Computed values

- face-centered cubic rhodium, under 20 GPa: MEAM (force field) volume 12.9 Å³ per atom [measured: Rh (Fm-3m) at ambient pressure: volume = 13.75 Å³/atom (diffraction)]
- KAlGe (potassium aluminum germanide) (space group P4/nmm): PET-OMat-S (machine-learned potential) volume 26.2 Å³ per atom
- NaTl-type LiZn (space group Fd-3m): optB86b-vdW volume 14.4 Å³ per atom [measured: volume = 15.14 Å³/atom (diffraction)]
- TiMoN (space group P3m1): WC electronic density of states near the Fermi level (within about 0.2 eV) 0.400 states/eV per atom, avg. Fermi velocity v<sub>F</sub> 4.944 10⁵ m/s